With revPBE, we obtain for Al2Li3 (R-3m) an average volume per atom of 16.6 Å³ per atom. With PBE+D3, we obtain for C14 Mn2Hf (P63/mmc) an average volume per atom of 13.8 Å³ per atom. Measurements on it find a volume of 14.79 Å³/atom (diffraction).